| Compound | Space group | System | Method | Remark | Result | experiment |
|---|---|---|---|---|---|---|
| CuBiSCl$_{2}$ | Cmcm | -2% strain applied along the [100] axis | LDA | - | volume per atom 20 Å3/atom | unstrained CuBiSCl2 (Cmcm): volume = 21.81 Å³/atom (diffraction) |
| Cu$_{2}$FeSiTe$_{4}$ | Fmm2 | - | SevenNet-0 (machine-learned potential) | - | heat of formation -0.1 eV atom⁻¹ | - |
| InSb (indium antimonide) | P4/nmm | keeping the InBi lattice | r2SCAN+rVV10 | doubtful | density of electronic states g(E) within roughly 0.2 eV on either side of the Fermi level 0.248 states/eV per atom; mean carrier speed at the Fermi energy 5.044 10⁵ m/s | - |
| WPt$_{3}$ | I4/mmm | -2.25% equibiaxial strain in (001) | EAM (force field) | - | strain energy per atom 5.725 meV atom⁻¹; avg. in-plane stress (+ = tension) -2.709 GPa | - |
| cubic barium zirconate | Pm$\bar{3}$m | - | HSE06 | - | computed VBM–CBM gap 4.6 eV | band gap = 5.33 eV (cubic perovskite) |
| HfZrVSe6 | - | sheet, +2% biaxial strain in its plane | PBE | - | net magnetization 0.2 μ_B/atom | - |
| TaNbO$_{5}$ | Pm | -0.8% equibiaxial strain in (001) | PBEsol | - | cell parameter a 3.807 Å; lattice constant b 3.822 Å; unit-cell parameter c 6.810 Å; density 6.168 g/cm³; average distance from each atom to its closest neighbor 1.909 Å; shortest Nb–neighbor distance in the first coordination shell 1.870 Å | - |
| ZrAlInC | P$\bar{6}$m2 | - | PET-OMat-S (machine-learned potential) | without LO-TO splitting | highest optical phonon frequency at Γ 544 cm^-1 | - |
| MgSnO$_{2}$ | P4mm | - | LDA | - | volume per atom 17 Å3/atom | - |
| Hf$_{2}$NbO$_{6}$ | P$\bar{3}$m1 | -3.6% strain applied along the [0001] axis | MACE-MPA-0 (machine-learned potential) | - | strain energy per atom 6.821 meV atom⁻¹; σ (uniaxial, tension positive) -5.582 GPa | - |
| MgCd$_{2}$SeTe$_{2}$ | Cm | - | PBEsol | - | hole effective mass (harmonic mean over directions) 0.237 m₀; Voigt–Reuss–Hill shear modulus 13.71 GPa; VRH Young's modulus 37.16 GPa; Hill-averaged Poisson ratio 0.355; isotropic aggregate V$_{P}$ 3.464 km/s | - |
| ZrSc$_{3}$N$_{4}$ | Pm$\bar{3}$m | - | PET-OMAD-S (machine-learned potential) | - | bulk modulus K 207 GPa | - |
| BN (boron nitride) | Fmm2 | +1.2% strain applied along the [100] axis | r2SCAN+rVV10 | - | average electron effective mass 0.46 m₀ | - |
| NbRuN$_{2}$ | P$\bar{6}$ | - | LDA | doubtful: it includes the strain energy of another functional's geometry | heat of formation -0.9 eV atom⁻¹ | - |
| ZnSnO$_{3}$ (zinc metastannate) | C2/m | +1.5% strain applied along the [001] axis | PBE | - | strain energy per atom 0.842 meV atom⁻¹; σ (uniaxial, tension positive) 1.607 GPa | - |
| Pd3Nb2Se8 | Pbam | - | PBE | - | distance from Se to its farthest first-shell neighbor 2.668 Å | - |